{"compound": "spinel Co3Se4", "space_group": "Fd-3m", "method": "r²SCAN shifted to the HSE06 gap", "linear absorption coefficient (direct transitions, 589 nm) [per μm]": 110, "ideal solar conversion efficiency of a 0.5 micron thick PV cell without phonon-assisted absorption [%]": 15.6}
{"compound": "hexagonal YCuIn", "space_group": "P63/mmc", "method": "r2SCAN meta-GGA", "number of 4d electrons per yttrium atom in filled states": 2.1, "occupied Y 4d band center relative to the Fermi level [eV]": -2.16, "number of 3d electrons per copper atom in filled states": 9.7, "occupied Cu 3d band center relative to the Fermi level [eV]": -3.02, "number of 5s electrons per indium atom in filled states": 1.2, "occupied In 5s band center relative to the Fermi level [eV]": -5.91}
{"compound": "hexagonal DyMn6Ge6", "space_group": "P6/mmm", "method": "r2SCAN meta-GGA", "cell volume per atom [Å^3/atom]": 14.5, "observed": "volume 14.85 Å³/atom (diffraction)"}
{"compound": "trigonal Ca3Mg2Ni2As4", "space_group": "P-3m1", "method": "r2SCAN meta-GGA", "m(Ni) [Bohr magnetons]": 0.28}
{"compound": "Sc3Ru4Sn", "space_group": "R-3m", "method": "r2SCAN meta-GGA", "bulk modulus K [GPa]": 166}
{"compound": "rhombohedral Na2Nb2MoS6", "space_group": "R32", "method": "r2SCAN meta-GGA", "in-plane (ab) electron effective mass [m0]": 0.70, "effective mass of electrons along the crystallographic c axis [m0]": 0.77}
{"compound": "orthorhombic K2TiP2", "space_group": "Ibam", "method": "r²SCAN+rVV10", "energy separation ΔE to the next valence band [eV]": 0.79}
{"compound": "BaTiTeO6", "space_group": "P-31c", "method": "r2SCAN meta-GGA", "stiffness matrix element C11 [GPa]": 209, "stiffness matrix element C12 [GPa]": 104, "stiffness matrix element C13 [GPa]": 52.1, "stiffness matrix element C33 [GPa]": 110, "stiffness matrix element C44 [GPa]": 35.2, "stiffness matrix element C15 [GPa]": 17.7}